Q: What does r2SCAN+rVV10 give for TiSiO4 (titanium orthosilicate) [Cmmm]?
A: The ρ is 4.28 g/cc and the cohesive energy is 6.63 eV atom⁻¹.

Q: What does r²SCAN give for a neutral O vacancy in Ba2Sn3O8 [C2/m] (O-rich)?
A: The E_f is 4.11 eV.

Q: What does r²SCAN give for TaThN3 [R3c]?
A: The calculated band gap is 2.20 eV.

Q: What does r2SCAN+rVV10 give for the (051) facet of CaSr2F6 [Immm]?
A: The surface energy γ is 0.64 J/m2.

Q: What does r²SCAN give for RuCoP2 [P21]?
A: The heat of formation is -0.59 eV atom⁻¹.

Q: What does r2SCAN+rVV10 give for SiNF [R3m]?
A: The magnetization M is 0.00 Bohr magnetons per atom.

Q: What does r²SCAN give for Ba4Ag2SiSe [P4/mmm]?
A: The magnetization M is 0.00 Bohr magnetons per atom.

Task: estimate the r2SCAN+rVV10 result for the (100) surface of GeSi3C4 [I-42m].
Answer: ionization potential (IP) 5.64 eV

Q: What does r²SCAN give for ZnBaSi [P63/mmc]?
A: The bulk elastic modulus is 48 GPa.

Task: estimate the r²SCAN result for Mg5BaGe3 [Pnma].
Answer: mean atomic volume 22.8 Å³/atom

Task: estimate the r²SCAN result for the neutral O vacancy (V_{O}) in ZnSc4HfAs6O24 [Imm2].
Answer: change in total supercell magnetisation on introducing a vacancy 0.00 Bohr magnetons

Task: estimate the r²SCAN result for the (101) surface of TaGaAl2 [I-4m2].
Answer: surface energy γ 1.86 J/m2

Task: estimate the RPBE result for the (010) surface of Pd4Hg5Sb [Cmmm] (remark: relaxed again to a b axis 6% longer than its try's).
Answer: ΔE_ads(OOH) at the RPBE level 4.05 eV

Q: What does r²SCAN give for BaLa2O4 [Fd-3m]?
A: The bulk elastic modulus is 93 GPa.

Q: What does HSE give for BeAgLiGeS4 [Pc]?
A: The calculated band gap is 3.17 eV.

Q: What does r²SCAN give for Ir2TaGa [P4/mmm]?
A: The magnetization M is 0.00 Bohr magnetons per atom.

Q: What does r2SCAN+rVV10 give for AuPt7Sb16 [P-1]?
A: The mean energy for a set of vacant lattice sites is 1.95 eV.

Q: What does r2SCAN0 give for Hf15AcLaSr15O48 [P1]?
A: The calculated band gap is 6.75 eV.

Q: What does r²SCAN give for Pt6Al3Ge2Si [P21]?
A: The heat of formation is -0.67 eV atom⁻¹.

Q: What does r²SCAN give for W12Al7TlO48 [P1]?
A: The mean atomic volume is 15.6 Å³/atom.

Q: What does r²SCAN give for Co2MgY2 [Immm]?
A: The modulus of elasticity in shear is 29 GPa and the tensile modulus is 77 GPa.

Task: estimate the RPA, on RPBE's structures result for the (11-20) facet of Bi2PtPd [P-3m1] (sites: 2).
Answer: RPA adsorption energy of CO -0.77 eV

Q: What does HSE give for La3KGeTe3 [I4132]?
A: The calculated smallest direct band-gap energy E_g,dir is 0.59 eV and the calculated E_g (with SOC) is 0.45 eV.

Q: What does r²SCAN give for the (10-10) surface of TiTa2CN2 [P63/mmc]?
A: The surface energy γ is 2.56 J/m2.

Task: estimate the r²SCAN result for Ru2ThBaSi2 [Pmma].
Answer: modulus of elasticity in shear 32 GPa and tensile modulus 77 GPa

Q: What does r²SCAN give for ZnGeWO6 [P312]?
A: The magnetization M is 0.00 Bohr magnetons per atom.

Task: estimate the r²SCAN result for ThYC2As [Cmcm].
Answer: mean atomic volume 19.2 Å³/atom

Task: estimate the r²SCAN result for double perovskite IrCaSr2O6.
Answer: highest magnetic moment on any atom 1.17 Bohr magnetons, saturation magnetic polarisation J_s 0.00 T and energy gain of the FM state over the most stable alternative spin configuration -42 meV per magnetic atom
In experiments on it, the ordered moment is 1.33 μB (for Ir, by neutron diffraction).

Q: What does r²SCAN give for CaNi3B2 [P6/mmm]?
A: The ρ is 6.03 g/cc, the cohesive energy is 5.09 eV atom⁻¹ and the DOS(E_F) is 0.419 per eV per atom.

Task: estimate the r²SCAN result for BiAc3Se3 [R3c].
Answer: bulk elastic modulus 54 GPa

Q: What does r2SCAN+D4 give for HfPo2 [P-3m1]?
A: The magnetization M is 0.00 Bohr magnetons per atom.

Q: What does r²SCAN give for the (105) surface of AcSnGe [I41md]?
A: The surface energy γ is 0.52 J/m2.